Simulation summary

Compound & Space group & Method & Result & expt. \\
\hline
BePH & C2/m & r2SCAN+rVV10 & mean Be Bader volume 2.2 Å3; mean P Bader volume 26.6 Å3; mean H Bader volume 9.3 Å3 & - \\
Y2RhGe2 & P4/mbm & r2SCAN & DOS at E_F 0.44 per eV per atom & - \\
ScHf3Zn8 & P3m1 & r2SCAN & unsigned on-site spin magnetic moment (Sc, w/ SOC) 0.49 μ_B; unsigned on-site spin magnetic moment (Hf, w/ SOC) 0.57 μ_B; net spin magnetisation including spin-orbit coupling 3.73 μB per formula unit & - \\
SrCu2GeP & I4mm & r2SCAN & mean Bader effective charge Q_B of Sr 1.38 e; mean Bader effective charge Q_B of Cu 0.03 e; mean Bader effective charge Q_B of Ge -0.44 e; mean Bader effective charge Q_B of P -1.00 e & - \\
Pb5Cu2Cl12 & C2/m & r2SCAN+rVV10 & theoretical band gap 1.69 eV & - \\
ordered Rb1.5Na0.5ThS3 & C2/m & r2SCAN+rVV10 & n-type DOS effective mass 1.9 m₀; effective density of states at the conduction band edge at 300 K 6.7e+19 per cm³; E_CB2 − E_CB1 0.18 eV; effective mass of holes 3.4 m₀; effective hole mass for density of states calculations 10 m₀; effective density of states in the valence band at 300 K 8.4e+20 per cm³ & - \\
Ti3PtBe8 & R3m & r2SCAN & DOS at E_F 0.31 per eV per atom & - \\
Sc5Ti5Sn6 & Amm2 & r2SCAN & Sc 3d partial density of states at the Fermi level per eV per Sc atom 0.50; Ti 3d partial density of states at the Fermi level per eV per Ti atom 0.90; Sn 5s partial density of states at the Fermi level per eV per Sn atom 0.005; Sn 5p partial density of states at the Fermi level per eV per Sn atom 0.059 & - \\
Ca4IrAg & C2/c & r2SCAN & E_f -0.32 eV per atom & - \\
Sr2HfVO6 & C2/m & r2SCAN+U & E_f -3.32 eV per atom & - \\
Ca3Mg2 & Fdd2 & r2SCAN & E_f 0.03 eV per atom & - \\
Fe2SiO4 & R-3 & r2SCAN+U & C15 -3.2 GPa & - \\
TaMn8Ru3 & P3m1 & r2SCAN & largest local spin moment inside an integration sphere 2.99 μ_B & - \\
B2 MgAg & Pm-3m & r2SCAN & reflection dip wavelength λ_dip 630 nm; reflectivity at the bottom of the spectral dip 63 % & - \\
K5TcO6 & C2/m & r2SCAN & hole eff. mass (7° from [101]) 6.9 m₀; hole eff. mass (9° from [10−1]) 9.9 m₀; hole mass along the b-axis 23 m₀ & - \\
Cs2Hg3F8 & C2/m & r2SCAN shifted to the HSE06 gap & direct-transition absorption onset at α = 1 × 10⁴ cm⁻¹ 4.58 eV; theoretical offset of the absorption onset above the band gap 0.78 eV; direct-transition absorption onset at α = 10 × 10⁴ cm⁻¹ 5.72 eV; direct absorption coefficient at 589 nm 0.00 per μm; limiting efficiency of a 0.5-micrometre-thick solar cell based on the direct absorption spectrum 0.0 % & - \\
NaLaSe4 & P4/nbm & r2SCAN+rVV10 & theoretical band gap 1.02 eV & - \\
LiLa2RuO6 & P21/c & r2SCAN & energy offset ΔE to the next same-spin valence band 0.06 eV & - \\
Gd4Si2O7Se3 & I41/amd & r2SCAN & mean atomic volume 15.7 Å3/atom & - \\
MnPt & P4/mmm & r2SCAN & interband part of Im ε(ω) at a photon energy of 3 eV 19; interband part of Im ε(ω) at a photon energy of 5 eV 6.3 & - \\
AgGaI2Br2 & P1 & r2SCAN+rVV10 & mean atomic volume 34.9 Å3/atom & - \\
Zn3Co3(AsO4)4 & P21/c & r2SCAN+U & mean atomic volume 12.3 Å3/atom & - \\
Sc3SbP & Pmmn & r2SCAN & n(P 3p) per atom summed over filled states 4.1; occupied P 3p band center relative to the Fermi level -3.66 eV & - \\
IrSb2 & P21/c & GW (G0W0@r2SCAN) & theoretical band gap 0.81 eV & band gap = 0.98 eV (polycrystal, from high-temperature transport measurements) \\
GaHfTa2N2 & P63/mmc & r2SCAN & n(Ta 5d) per atom summed over filled states 3.7; occupied Ta 5d band center relative to the Fermi level -3.51 eV; n(N 2p) per atom summed over filled states 4.1; occupied N 2p band center relative to the Fermi level -6.76 eV & - \\
Sr2AuAs & Fm-3m & r2SCAN+rVV10 & bulk modulus B 49 GPa & - \\
Ti4Mn2In5 & P2/m & r2SCAN & Ti 3d partial density of states at the Fermi level per eV per Ti atom 0.85; Mn 3d partial density of states at the Fermi level per eV per Mn atom 0.51; In 5s partial density of states at the Fermi level per eV per In atom 0.031; In 5p partial density of states at the Fermi level per eV per In atom 0.18 & - \\
Y5PdAu4 & P4/mmm & r2SCAN & DOS at the Fermi level (SOC included) 0.53 per eV per atom & - \\
PuH2Cl6 & C2/c & r2SCAN+rVV10 & theoretical band gap 1.03 eV & - \\
PtIn3 & Cmcm & r2SCAN & ρλ product along the least favorable axis 21.9 ×10⁻¹⁶ Ω m² & - \\
ScZr9In2 & P4/mmm & r2SCAN & DOS at E_F 1.04 per eV per atom & - \\
Ca8InSn2 & C2/m & r2SCAN & DOS at E_F 0.45 per eV per atom & - \\